r2SCAN predicts that In2NbS2 (indium niobium sulfide) (P6_3/mmc) has a transparency bandwidth above the lowest plasmon energy of 0.00 eV, a hyperbolic window width ΔE of 0.54 eV, a C* value in CIELAB colour space of 10, a L* value of 78, a redness (a*) of 7 and a yellowness (b*) of 7.
r²SCAN+D4 gives the (0001) 2H-moly disulfide surface (P6_3/mmc) an ionization energy of 5.68 eV. Measurements on MoS2 (2H monolayer, P63/mmc) find an ionisation energy of 6.02 eV (monolayer, UPS).
Meep, on r²SCAN+rVV10 gives Sb2SiTa5 (I4/mcm) a dense-line contrast of the mask of 96.4 % and a mask ΔBF between two pitches of 5.6 nm.
r2SCAN predicts that YMo2Al4B (yttrium molybdenum aluminum boride) (I4/mmm) has a mass density of 5.04 g cm⁻³, an atomisation energy per atom of 4.54 eV per atom and a D(E_F) of 0.598 per eV per atom.